Task: estimate the DFT-PBEsol result for orthorhombic ordered NiP$_{0.5}$As$_{0.5}$ (space group No. 38).
Answer: unit cell dimension a 4.908 Å, b-axis lattice constant 3.495 Å, lattice constant c 18.21 Å, mass density 7.121 g cm⁻³, mean nearest-neighbour distance 2.319 Å and shortest center-to-vertex distance in the P coordination polyhedron 2.266 Å

Q: What does DFT-PBE give for monoclinic ordered Ga$_{1.5}$Al$_{0.5}$O$_3$ (space group No. 8) (+0.75% uniaxial strain along [001])?
A: The unit cell dimension a is 12.33 Å, the b-axis lattice constant is 3.057 Å, the lattice constant c is 5.869 Å, the mass density is 5.132 g cm⁻³, the mean nearest-neighbour distance is 1.855 Å and the shortest center-to-vertex distance in the Ga coordination polyhedron is 1.844 Å.

Task: estimate the DFT-PBE result for tetragonal TaRuCo$_2$ (space group No. 123).
Answer: unit cell dimension a 3.739 Å, lattice constant c 3.716 Å, mass density 12.78 g cm⁻³ and mean nearest-neighbour distance 2.636 Å

Q: What does PBE+D3(BJ) give for monoclinic ScVAs$_2$Br$_2$ (space group No. 6) (+1% uniaxial strain along [010])?
A: The unit cell dimension a is 6.085 Å, the b-axis lattice constant is 3.586 Å, the lattice constant c is 6.299 Å, the mass density is 4.900 g cm⁻³, the mean nearest-neighbour distance is 2.507 Å and the shortest center-to-vertex distance in the Sc coordination polyhedron is 2.670 Å.

In the lab, CoF3 (R-3c) shows a = 5.035, c = 13.223 Å (295 K, time-of-flight neutron powder diffraction).
Q: What does DFT-PBE give for rhombohedral CoF$_3$ (cobalt(III) fluoride) (space group No. 167) (remark: doubtful)?
A: The unit cell dimension a is 5.023 Å, the lattice constant c is 13.02 Å, the mean nearest-neighbour distance is 1.893 Å, the shortest center-to-vertex distance in the Co coordination polyhedron is 1.893 Å and the longest Co–neighbour distance in the first coordination sphere is 1.893 Å.

Q: What does DFT-PBEsol give for tetragonal PbTi$_2$SnO$_6$ (space group No. 123)?
A: The unit cell dimension a is 3.914 Å, the lattice constant c is 7.826 Å, the mass density is 7.170 g cm⁻³ and the mean nearest-neighbour distance is 2.116 Å.

Q: What does DFT-PBE give for monoclinic HfMo$_3$N$_4$ (space group No. 10) (-2% biaxial strain in the (001) plane)?
A: The unit cell dimension a is 4.902 Å, the b-axis lattice constant is 2.868 Å, the lattice constant c is 5.804 Å, the mass density is 10.63 g cm⁻³, the mean nearest-neighbour distance is 2.177 Å and the shortest center-to-vertex distance in the Mo coordination polyhedron is 2.157 Å.

Task: estimate the DFT-PBEsol result for monoclinic Sc$_2$Au$_2$O$_3$Se$_3$ (space group No. 5) (-1% uniaxial strain along [100]).
Answer: unit cell dimension a 11.96 Å, b-axis lattice constant 3.970 Å, lattice constant c 8.954 Å, mass density 7.252 g cm⁻³, mean nearest-neighbour distance 2.128 Å and shortest center-to-vertex distance in the Sc coordination polyhedron 1.942 Å

Task: estimate the DFT-PBEsol result for tetragonal CuNi (space group No. 123).
Answer: unit cell dimension a 2.485 Å, lattice constant c 10.53 Å, mass density 9.369 g cm⁻³ and mean nearest-neighbour distance 2.457 Å

Q: What does DFT-PBEsol give for trigonal Co$_2$NiAg (space group No. 156)?
A: The unit cell dimension a is 2.575 Å, the lattice constant c is 16.84 Å, the mass density is 9.769 g cm⁻³, the mean nearest-neighbour distance is 2.467 Å, the shortest center-to-vertex distance in the Ag coordination polyhedron is 2.575 Å and the longest Ag–neighbour distance in the first coordination sphere is 2.744 Å.

Q: What does DFT-r2SCAN give for TaNb4CrN6 (space group P3m1) (+0.8% uniaxial strain along [11-20])?
A: The unit cell dimension a is 2.926 Å, the lattice constant c is 16.90 Å, the mass density is 9.080 g cm⁻³, the mean nearest-neighbour distance is 2.186 Å, the shortest center-to-vertex distance in the Nb coordination polyhedron is 2.201 Å and the longest Nb–neighbour distance in the first coordination sphere is 2.233 Å.

Q: What does DFT-PBE give for InAlP2 (space group R3m)?
A: The unit cell dimension a is 4.050 Å, the lattice constant c is 79.57 Å, the mass density is 3.593 g cm⁻³, the mean nearest-neighbour distance is 2.443 Å, the shortest center-to-vertex distance in the In coordination polyhedron is 2.525 Å and the longest In–neighbour distance in the first coordination sphere is 2.583 Å.

Task: estimate the PBE+D3(BJ) result for trigonal PtSSe (space group No. 156) (+2% uniaxial strain along [1-100]).
Answer: unit cell dimension a 3.726 Å, lattice constant c 18.69 Å, mass density 9.173 g cm⁻³, mean nearest-neighbour distance 2.456 Å, shortest center-to-vertex distance in the S coordination polyhedron 2.419 Å and longest S–neighbour distance in the first coordination sphere 2.449 Å

Task: estimate the DFT-PBEsol result for trigonal CSi$_3$ (space group No. 156) (+2.4% uniaxial strain along [0001]).
Answer: unit cell dimension a 3.316 Å, lattice constant c 6.067 Å, mass density 2.766 g cm⁻³, mean nearest-neighbour distance 2.027 Å, shortest center-to-vertex distance in the Si coordination polyhedron 1.926 Å and longest Si–neighbour distance in the first coordination sphere 2.379 Å

Q: What does DFT-PBEsol give for BaAl2ZrO6 (space group R32)?
A: The unit cell dimension a is 5.348 Å, the lattice constant c is 13.12 Å, the mass density is 5.802 g cm⁻³ and the mean nearest-neighbour distance is 1.996 Å.

Task: estimate the DFT-PBE result for tetragonal Fe$_2$Co$_3$Pt$_3$ (space group No. 115) (+2.4% uniaxial strain along [001]).
Answer: unit cell dimension a 3.711 Å, lattice constant c 7.667 Å, mass density 13.74 g cm⁻³, mean nearest-neighbour distance 2.616 Å, shortest center-to-vertex distance in the Co coordination polyhedron 2.611 Å and longest Co–neighbour distance in the first coordination sphere 2.720 Å

Experimentally, WAl12 (Im-3) has a = 7.58 Å (WAl12 type) and a density of 3.869 g/cm³ (X-ray).
Q: What does DFT-PBE give for WAl12 (space group Im-3)?
A: The unit cell dimension a is 7.585 Å, the mass density is 3.863 g cm⁻³ and the mean nearest-neighbour distance is 2.736 Å.

Task: estimate the DFT-PBEsol result for Ge2Sb2SeTe4 (space group Cm).
Answer: unit cell dimension a 13.27 Å, b-axis lattice constant 5.950 Å, lattice constant c 9.340 Å, mass density 6.187 g cm⁻³, mean nearest-neighbour distance 2.814 Å and conventional unit-cell parameter β 134.6 deg

Q: What does DFT-PBEsol give for tetragonal Mg$_2$ZrTiO$_6$ (space group No. 123)?
A: The unit cell dimension a is 3.965 Å, the lattice constant c is 7.858 Å, the mass density is 3.813 g cm⁻³ and the mean nearest-neighbour distance is 2.071 Å.

In the lab, TiFeH2 (phase not stated) shows a density of 5.47 g/cm³.
Q: What does DFT-PBE give for orthorhombic TiFeH$_2$ (space group No. 65) (started as Cmmm)?
A: The unit cell dimension a is 6.132 Å, the b-axis lattice constant is 7.026 Å, the lattice constant c is 2.775 Å, the mass density is 5.873 g cm⁻³, the mean nearest-neighbour distance is 1.845 Å and the shortest Fe nearest-neighbor distance is 1.778 Å.

Task: estimate the DFT-PBE result for a two-dimensional crystal of ordered ZrS$_{0.25}$Se$_{1.75}$.
Answer: unit cell dimension a 3.793 Å, b-axis lattice constant 13.10 Å, mean nearest-neighbour distance 2.667 Å, vertical distance between the top and bottom atoms 3.224 Å, shortest center-to-vertex distance in the S coordination polyhedron 2.565 Å and longest S–neighbour distance in the first coordination sphere 2.570 Å

Task: estimate the DFT-r2SCAN result for orthorhombic Ga$_5$AlP$_6$ (space group No. 21) (-1.2% biaxial strain in the (001) plane).
Answer: unit cell dimension a 5.391 Å, b-axis lattice constant 16.17 Å, lattice constant c 5.513 Å, mass density 3.879 g cm⁻³, mean nearest-neighbour distance 2.351 Å and shortest center-to-vertex distance in the Ga coordination polyhedron 2.351 Å

Task: estimate the rVV10 result for trigonal GeSi$_2$C$_2$Sn (space group No. 156).
Answer: unit cell dimension a 3.120 Å, lattice constant c 11.40 Å, mass density 4.689 g cm⁻³ and mean nearest-neighbour distance 2.069 Å

Task: estimate the DFT-PBE result for hexagonal Ni$_3$CuIn$_2$ (space group No. 187).
Answer: unit cell dimension a 4.340 Å, lattice constant c 5.309 Å, mass density 8.998 g cm⁻³ and mean nearest-neighbour distance 2.549 Å